Computed values

Crystal, Space group, System, Theory, Remark, Result, observed
wurtzite-derived β-CuGaO₂, -, "(100)-oriented surface, 13.3 Å slab", HSE06, -, theoretical energy band gap 1.0 eV, "bulk CuGaO2 (Pna21): band gap = 1.47 eV (powder, diffuse reflectance absorption edge)"
hexagonal GaTe, P63/mmc, "sheet, 3 layers", PBE+D3(BJ), -, E_vac − E_VBM 4.7 eV, GaTe (C2/m): ionisation energy = 4.95 eV
monoclinic ordered SnS₁.₂₅Te₀.₂₅Se₀.₅, No. 8, -, rVV10, -, density of electronic states g(E) within roughly 0.4 eV on either side of the Fermi level 0.167 states/eV per atom, -
ilmenite NaSbO₃, -, "(112̄0)-oriented surface, 10.7 Å slab", PBEsol, -, specific surface energy 1.1 J/m², -
Na4SSe, P4/mmm, "(101) surface, 7.7 Å film", HSE06@PBE, -, electron affinity χ 1.6 eV, -
Ba3TaTi2O9, P-3m1, "neutral Ba vacancy (site 1 of 2), 30-atom cell, from the pure elements", r2SCAN, -, E_form 4.2 eV, -
monoclinic ordered Hf₀.₅Zr₀.₅S₂, No. 10, -, LDA, doubtful: it includes the strain energy of another functional's geometry, formation energy per atom -1.7 eV atom⁻¹, -
rocksalt InP, -, -, PBEsol, -, a 5.458 Å, -